| Formula | Space group | System | Functional | Remark | Result | measured |
|---|---|---|---|---|---|---|
| K₄ZnAsP | R3m, #160 | +3% uniaxial strain along [11-20] | DFT (PBEsol) | - | calculated band gap 0.80 eV | - |
| Ba₂HfZrO₆ | P4/mmm, #123 | - | GLLB-SC | doubtful | hole mass (harmonic mean over directions) 1.641 m_e | - |
| chalcopyrite MgSiP₂ | I4̄2d, #122 | +1.6% uniaxial strain along [001], other dimensions held | DFT (PBE) | - | calculated band gap 1.47 eV | unstrained MgSiP2 (chalcopyrite, I-42d): band gap 2.34 eV (UV-vis-NIR transmittance) |
| FeTaP₂I₂ | P6̄m2, #187 | +0.8% biaxial strain in the (0001) plane | PBE+D3(BJ) | - | density of states within about 0.2 eV of the Fermi level 0.639 states/eV per atom; spin polarisation near the Fermi level -37.52 %; largest spin moment on one atom 1.356 μB; mean in-plane stress, positive in tension 1.202 GPa | - |
| GaAlN2 | Pm | - | PET-OMat-S (machine-learned potential) | - | volume 9.1 Å³/atom | - |
| 2H-NbTe₂ | - | - | r²SCAN+rVV10 | - | volume 27.5 Å³/atom | NbTe2 (C2/m): volume 26.20 Å³/atom (diffraction) |
| Y₃Sc₃AlN₇ | R3m, #160 | - | SCAN | - | electron effective mass 0.27 m_e | - |
| TaNb₂MoCo₈ | P4̄m2, #115 | - | MACE-MPA-0 (machine-learned potential) | without LO-TO splitting | highest zone-center phonon 319 cm-1 | - |
| CaAl2Si2-type BaMg₂As₂ | - | - | DFT (PBE) | - | calculated smallest direct gap 1.349 eV | - |
| InAl₃PSbAs₂ | Amm2, #38 | - | PET-OMat-S (machine-learned potential) | - | shear modulus (Hill average) 31.22 GPa; Young's modulus (Hill average) 79.14 GPa | - |
| V₄FeS₈ | F4̄3m, #216 | - | PET-OMat-S (machine-learned potential) | - | formation energy -0.81 eV/atom | - |
| Al₇PAs₆ | Imm2, #44 | - | DFT-LDA | doubtful: it includes the strain energy of another functional's geometry | formation energy -0.47 eV/atom | - |